DFT results

SevenNet-l3i5 (machine-learned potential) gives GaAlPSb (R3m) a volume of 25.4 Å³ per atom.

PW91 gives ordered Sn$_{0.5}$Ge$_{0.5}$ (P6$_3$mc) a volume of 30.4 Å³ per atom.

vdW-DF-cx gives ordered Cs$_{0.25}$Rb$_{0.75}$Cl (Im$\bar{3}$m) a volume of 30.0 Å³ per atom.

MACE-MPA-0 (machine-learned potential) gives LaNdO$_3$ (P3m1) a volume of 16.1 Å³ per atom.

r2SCAN meta-GGA predicts that WTa (Ama2) has a volume of 17.3 Å³ per atom.

GGA-PBEsol predicts that LaAuGe (P6$_3$mc) has a volume of 22.9 Å³ per atom. When it is measured, the volume is 23.45 Å³/atom (diffraction).

PET-OMAD-S (machine-learned potential) gives Mo$_3$B$_2$ (P4/mbm) a volume of 11.2 Å³ per atom.

r2SCAN meta-GGA gives Ag (R$\bar{3}$m) a volume of 17.3 Å³ per atom. In the lab, Ag (Fm-3m) shows a volume of 16.87 Å³/atom (diffraction).

GGA-PBE predicts that CoCuAl (P3m1) has a volume of 12.5 Å³ per atom.

GGA-PBE gives YAlSi (Cmcm) a volume of 19.7 Å³ per atom. In experiments on it, the volume is 19.57 Å³/atom (diffraction).

r2SCAN meta-GGA predicts that ordered Ta$_{0.5}$Nb$_{0.5}$Te$_4$ (P422) has a volume of 30.3 Å³ per atom.

GGA-PBEsol predicts that rock-salt AgCl (Fm$\bar{3}$m) has a volume of 20.2 Å³ per atom. In experiments on AgCl (Fm-3m), the volume is 21.33 Å³/atom (diffraction).